First-principles data

Crystal & Symmetry & Case & Functional & Remark & Result & lab value \\
\hline
GaCu2Sr2 & Immm & - & BEEF-vdW & doubtful: it includes the strain energy of another functional's geometry & formation energy -0.22 eV/atom & - \\
InRbPH & P6_3mc & - & GGA-PBEsol & - & formation energy -0.30 eV/atom & - \\
SnAg2BaS2Se2 & C2 & - & PET-OMAD-S (machine-learned potential) & without LO-TO splitting & highest Γ-point phonon frequency 325 cm⁻¹ & - \\
CdZnSSe & P3m1 & - & mBJ & - & calculated Eg (direct) 2.603 eV & Cd0.5Zn0.5S0.5Se0.5 (wurtzite, P63mc): band gap = 2.45 eV (film, 300 K, optical transmission) \\
Au4Mo & R-3m & - & r²SCAN & without LO-TO splitting & highest Γ-point phonon frequency 195 cm⁻¹ & - \\
InZnZrHf & I4/mmm & at p = 5 GPa & PET-MAD-S 1.6 (machine-learned potential) & - & volume 18.8 Å3/atom & - \\
Zn3Se2Te & Imm2 & biaxially strained by -3% in the (001) plane & GGA-PBEsol & - & calculated Eg 0.95 eV & - \\
PtSn3S6Se2 & P3m1 & - & r2SCAN+D3(BJ) & - & calculated Eg (direct) 1.700 eV & - \\